Computed values

Li₄Bi₂WO₁₀ in Pc | r²SCAN+U | volume: 11.7 Å³/atom
PtCuBe₂ in Fm3̄m | r²SCAN | volume: 10.6 Å³/atom
LiBaB3O6 in C2221 | r²SCAN | volume: 14.2 Å³/atom
SrMgB₂O₅ in P1 | r²SCAN | volume: 10.6 Å³/atom
K24Bi7BrCl48 in P-1 | HSEsol | volume: 31.3 Å³/atom
K₂MgBr₄ in Pbam | r²SCAN+rVV10 | volume: 30.9 Å³/atom
Fe₃Ga₂ in P4/mmm | r²SCAN | volume: 12.6 Å³/atom
Cs₃AsSe₃ in P2₁3 | HSE06+D3 | volume: 39.3 Å³/atom
PbZn₆Pd₇F₄₂ in P1 | r²SCAN0 | volume: 12.4 Å³/atom
Sr₁₉O₁₈(O₂) in P4/nnc | r²SCAN | volume: 17.3 Å³/atom
beryllium aluminate in Pnma | r²SCAN | volume: 8.1 Å³/atom [experimental value: volume = 8.12 Å³/atom (298 K, diffraction)]
BaCd₁₈Zn₁₇Se₃₆ in P4̄m2 | HSEsol | volume: 25.5 Å³/atom
Ca₂In(OH)S₃ in R3̄m | HSE06+D3 | volume: 18.3 Å³/atom
SrCa2Al6C6 in P-31m | r²SCAN | volume: 13.4 Å³/atom
YMnTiO₄F in Pnma | HSE | volume: 13.5 Å³/atom
Li₈Sn₁₁OsBr₃₂ in C2/m | HSEsol | volume: 30.7 Å³/atom